With r2SCAN+rVV10, we obtain for the silver magnesium aluminum sulfide AgMg2AlS4 (No. 121) a volume of 21.7 Å³/atom.
With r2SCAN, we obtain for Gd2MgB4O10 (No. 14) a magnetic moment of 0.00 μB/atom.
With r2SCAN, we obtain for Co4Ni5Al intermetallic (No. 65) a volume of 10.8 Å³/atom.
With r2SCAN, we obtain for the (0001) surface of Zr5Tl6C4 (P-3m1) (remark: on the first side of (0001), nearest to Tl) a barrier to splitting gaseous H2 in r2SCAN of 1.64 eV, a transition-state energy for splitting H2 in r2SCAN of 1.64 eV and an energy of H2's fragments side by side in r2SCAN of 1.18 eV.
Calculations on the rubidium actinium gold sulfide Rb3Ac2AuS4 (No. 14) with r2SCAN yield a volume of 34.5 Å³/atom.
Calculations on Ge2ON2 (Imm2) with r2SCAN+rVV10 yield a volume of 13.6 Å³/atom. Experimentally, Ge2ON2 (Cmc21) has a volume of 13.68 Å³/atom (diffraction).
With HSE06, we obtain for BaMg3GeN4 (No. 87) a calculated least direct gap of 3.22 eV.
Calculations on the barium gallium oxide Ba12Ga3O4 (No. 204) with r2SCAN+rVV10 yield a magnetic moment of 0.00 μB/atom.